DFT results

Within r2SCAN, thortveitite-type cadmium pyrovanadate is found to have a ΔEf of -2.17 eV atom⁻¹.
Within r2SCAN, Sr2(CN2)Cl2 [C2/m] is found to have a ΔEf of -1.82 eV atom⁻¹.
Within r2SCAN, rhombohedral Zr3Co8Cu [R3m, No. 160] is found to have a ΔEf of -0.17 eV atom⁻¹.
Experiment gives Ti5O9 (P-1) a formation enthalpy of -4319.5 kJ/mol (298 K). Within HSE06, Ti5O9 [P-1] is found to have a ΔEf of -3.16 eV atom⁻¹.
Sr3VO6 [Cm] was studied in HSE06, where its ΔEf equals -2.69 eV atom⁻¹.
As measured, Rh2O3 (phase not stated) has a formation enthalpy of -91.5 kcal/mol, or -0.794 eV/atom (298 K). α-rhodium sesquioxide was studied in r2SCAN, where its ΔEf equals -0.89 eV atom⁻¹.
Within r2SCAN, hexagonal Sc2Tc3Fe [P6_3/mmc, No. 194] is found to have a ΔEf of -0.28 eV atom⁻¹.
rhombohedral SrNiH6 [R-3m, No. 166] was studied in r2SCAN, where its ΔEf equals -0.24 eV atom⁻¹.
Hg4SiS6 [Cc] was studied in r2SCAN, where its ΔEf equals -0.37 eV atom⁻¹.
In the lab, Cu3Sn (Pmmn) shows a formation enthalpy of -32.8 kJ/mol, or -0.085 eV/atom (orthorhombic Cu3Ti type). Within r2SCAN, epsilon-Cu3Sn [Pmmn, No. 59] is found to have a ΔEf of 0.03 eV atom⁻¹.
InNbO4 [P2/c] was studied in HSE06, where its ΔEf equals -2.33 eV atom⁻¹.
Within vdW-DF3-opt2, Sn2Te3 [R-3m] is found to have a ΔEf of -0.21 eV atom⁻¹.
Experiment gives Cu3SbS4 (I-42m) a formation enthalpy of -248 kJ/mol (powder, 298 K, EMF). Within HSE06, famatinite Cu3SbS4 [I-42m] is found to have a ΔEf of -0.33 eV atom⁻¹.
CdGa4P4S [R3m] was studied in r2SCAN, where its ΔEf equals -0.56 eV atom⁻¹.
Within r2SCAN, Co5Si3 [P63/mcm] is found to have a ΔEf of -0.31 eV atom⁻¹.
orthorhombic Li2BaTe2 [Pnma, No. 62] was studied in r2SCAN, where its ΔEf equals -1.54 eV atom⁻¹.
Within r2SCAN, HP-ErAgSn is found to have a ΔEf of -0.62 eV atom⁻¹.
cubic Ti6Pd7Al16 [Fm-3m, No. 225] was studied in r2SCAN, where its ΔEf equals -0.68 eV atom⁻¹.
Within r2SCAN+rVV10, trigonal Ba2SrO3 [P-3m1, No. 164] is found to have a ΔEf of -2.88 eV atom⁻¹.
tetragonal PdCu3Au4 [P4/mmm, No. 123] was studied in r2SCAN, where its ΔEf equals -0.08 eV atom⁻¹.
orthorhombic Dy3CoO6 [Cmc2_1, No. 36] was studied in r2SCAN+U, where its ΔEf equals -3.29 eV atom⁻¹.
As measured, SnS2 (P-3m1) has a formation enthalpy of -167 kJ/mol, or -0.577 eV/atom (298 K). Within r2SCAN+rVV10, rhombohedral tin(IV) sulfide (SnS2) [R-3m, No. 166] is found to have a ΔEf of -0.52 eV atom⁻¹.
trigonal Ti2V4O9 [P-3c1, No. 165] was studied in HSE06, where its ΔEf equals -2.91 eV atom⁻¹.
Within r2SCAN+rVV10, monoclinic Mg2Cd2TeSe3 [C2, No. 5] is found to have a ΔEf of -1.00 eV atom⁻¹.
tetragonal PrCoB [P4/nmm, No. 129] was studied in r2SCAN+rVV10, where its ΔEf equals -0.36 eV atom⁻¹.
Within r2SCAN, monoclinic RbAg3Te2 [C2/m, No. 12] is found to have a ΔEf of -0.47 eV atom⁻¹.
Within r2SCAN, cubic KNi4Sb12 [Im-3, No. 204] is found to have a ΔEf of -0.18 eV atom⁻¹.
Experimentally, CaAl2O4 (P21/c) has a formation enthalpy of -2321.3 kJ/mol (298 K). monoclinic calcium monoaluminate (CaAl2O4) [P2_1, No. 4] was studied in r2SCAN, where its ΔEf equals -3.31 eV atom⁻¹.
orthorhombic Zr3Fe4Sn4 [Pnma, No. 62] was studied in r2SCAN, where its ΔEf equals -0.28 eV atom⁻¹.
tetragonal In2TeS4 [I4/m, No. 87] was studied in r2SCAN, where its ΔEf equals -0.50 eV atom⁻¹.
Within r2SCAN+U, zircon-type praseodymium chromate(V) is found to have a ΔEf of -2.73 eV atom⁻¹.
Within r2SCAN+rVV10, (HPOCl3)(AsF6) [Pnma] is found to have a ΔEf of -1.85 eV atom⁻¹.